Simulation summary

With mBEEF, we obtain for La2CSe (P63/mmc, no. 194) a calculated E_g (direct) of 0.373 eV.
With HSE, we obtain for BaS2 (Immm, no. 71) (ε_biax = +3.6% in the (010) plane) a calculated E_g (direct) of 2.404 eV, an E_strained − E_unstrained of 12.62 meV per atom and a half-trace of the in-plane stress tensor (compression negative) of 1.769 GPa.
Calculations on ScInAl2N4 (R3m, no. 160) (ε_biax = +1% in the (0001) plane) with HSE yield a calculated E_g (direct) of 3.767 eV.
With r2SCANh, we obtain for Al6As5Sb (P-4m2, no. 115) (at a pressure of 1 GPa) a calculated E_g (direct) of 1.863 eV.
Calculations on C4F12P2 (P-1) with DFT-LDA yield a calculated E_g (direct) of 4.071 eV.
With HSE, we obtain for MgSnN2 (I-42d, no. 122) a calculated E_g (direct) of 2.224 eV and a direction-averaged hole mass m_h (harmonic mean) of 0.463 m_e. Measurements on MgSnN2 (alloy, Fm-3m) find a band gap of 2.3 eV.
Calculations on GaAlO3 (R3m) (at 2 GPa) with PBEsol+D3 yield a calculated E_g (direct) of 2.478 eV. In the lab, GaAlO3 (alloy, R-3c) shows a band gap of 6.45 eV (film, XPS energy-loss onset).
Calculations on Al5P4Sb (Cm) (on the lattice of Ga5P4Sb) with HSE yield a calculated E_g (direct) of 1.399 eV.
With MS0, we obtain for PbGe3Si2N8 (R-3m, no. 166) a calculated E_g (direct) of 1.052 eV.
Calculations on NaIO3 (P63, no. 173) with r²SCAN yield a calculated E_g (direct) of 4.657 eV.
With MN12-SX, we obtain for Cd5STe4 (R3m) (-0.8% uniaxial strain along [1-100]) a calculated E_g (direct) of 1.012 eV.
With MS-PBEl, we obtain for c-BAs a calculated E_g (direct) of 3.690 eV. When BAs (F-43m) is measured, the smallest direct gap is 4.12 eV (zinc blende, 300 K, spectroscopic ellipsometry).